According to DFT (PBEsol), a neutral H vacancy in Rb3PoH in R-3m (35-atom cell) has a calculated width of the largest electronic gap close to EF of 1.461 eV and a calculated E_LUMO − E_HOMO of 0.136 eV. According to HSE06 hybrid DFT, the neutral V_O defect (site 3 of 4) in U2CaSrO8 in P2/m (24-atom simulation cell) has a calculated width of the largest electronic gap close to EF of 1.483 eV, a calculated E_LUMO − E_HOMO of 0.550 eV, a net spin magnetization integrated over the cell of 2 Bohr magnetons and a largest atomic spin magnetic moment of 0.801 Bohr magnetons. At the HSE06 hybrid DFT level, Cr substituting for Sn (site 1 of 2) in TiSn3S8 in C2/m (1 in 6) (remark: doubtful: the moment doesn't fit the electron count, so bands are partly filled on this k-mesh) shows a calculated width of the largest electronic gap close to EF of 0.580 eV, a calculated E_LUMO − E_HOMO of 0.000 eV, a net spin magnetization integrated over the cell of 2.5 Bohr magnetons and a largest atomic spin magnetic moment of 3.025 Bohr magnetons. According to r2SCAN+SOC, the Re_P defect in chalcopyrite-type CuPN2 (1 of 10 replaced) (remark: doubtful) has a calculated width of the largest electronic gap close to EF of 0.782 eV. At the DFT (PBEsol) level, the Cl_As defect in chalcopyrite magnesium silicon arsenide (Cl doping level: 5%) shows a calculated width of the largest electronic gap close to EF of 0.921 eV and a calculated E_LUMO − E_HOMO of 0.921 eV. When undoped MgSiAs2 (I-42d) is measured, the band gap is 1.83 eV. According to HSE06 hybrid DFT, vacancy-ordered double perovskite rubidium hexachlorozirconate has a calculated width of the largest electronic gap close to EF of 4.903 eV and a calculated E_LUMO − E_HOMO of 4.903 eV. According to HSE06@PBE, the As_N defect in ZnN2O6 in Pa-3 (1 of 8 replaced) has a calculated width of the largest electronic gap close to EF of 4.852 eV and a calculated E_LUMO − E_HOMO of 4.852 eV. At the evGW0@r2SCAN level, the neutral Sb_In defect (site 2 of 2) in Al2InSb3 in Pm (48-atom simulation cell) (remark: doubtful) shows a calculated width of the largest electronic gap close to EF of 0.590 eV. At the DFT (PBEsol) level, the Na_Zn defect in ilmenite zinc metastannate (1 of 8 replaced) shows a calculated width of the largest electronic gap close to EF of 1.591 eV and a calculated E_LUMO − E_HOMO of 0.000 eV. In experiments on undoped ZnSnO3 (R-3), the optical gap is 3.7 eV (at an unstated temperature, by optical absorption). At the r2SCAN+D3(BJ)-ATM level, the Te_Si defect in silica (SiO2) in P6322 (1 of 12 replaced) shows a calculated width of the largest electronic gap close to EF of 4.038 eV and a calculated E_LUMO − E_HOMO of 4.038 eV. Experimentally, undoped SiO2 (phase not stated) has a band gap of 9.0 eV (300 K). According to DSH, Au substituting for Ag (site 1 of 2) in BeAg2SiTe4 in I-4 (1 in 16) has a calculated width of the largest electronic gap close to EF of 1.857 eV and a calculated E_LUMO − E_HOMO of 1.857 eV. According to HSE06 hybrid DFT, Ge substituting for As in BaTiAs2O8 in C2/m (1 in 8) has a calculated width of the largest electronic gap close to EF of 2.279 eV, a calculated E_LUMO − E_HOMO of 2.279 eV, a net spin magnetization integrated over the cell of 1 Bohr magnetons and a largest atomic spin magnetic moment of 0.790 Bohr magnetons. According to HSE06 hybrid DFT, the Bi_Ag defect (site 1 of 2) in silver thiophosphate (Ag3PS4) in Pmn21 (1 of 12 replaced) has a calculated width of the largest electronic gap close to EF of 1.998 eV and a calculated E_LUMO − E_HOMO of 1.998 eV. In the lab, undoped Ag3PS4 (Pmn21) shows an optical gap of 2.43 eV (at room temperature, by diffuse reflectance). At the TPSSh level, the neutral V_Rb defect (next to 4 As, 2 Cs, 4 Cu and 5 Rb) in Cu2Rb3CsAs2 in Pm (32-atom simulation cell) shows a calculated width of the largest electronic gap close to EF of 1.228 eV, a net spin magnetization integrated over the cell of 1 Bohr magnetons and a largest atomic spin magnetic moment of 0.067 Bohr magnetons. According to TPSS, the Ca_Mg defect (site 1 of 3) in Zn2Mg5O7 in Immm (Ca doping level: 20%) has a calculated width of the largest electronic gap close to EF of 2.846 eV and a calculated E_LUMO − E_HOMO of 2.846 eV. At the HSE06 hybrid DFT level, Ga2Ir2Fe2TiHf in P-4m2 shows a calculated width of the largest electronic gap close to EF of 1.224 eV and a calculated E_LUMO − E_HOMO of 1.224 eV.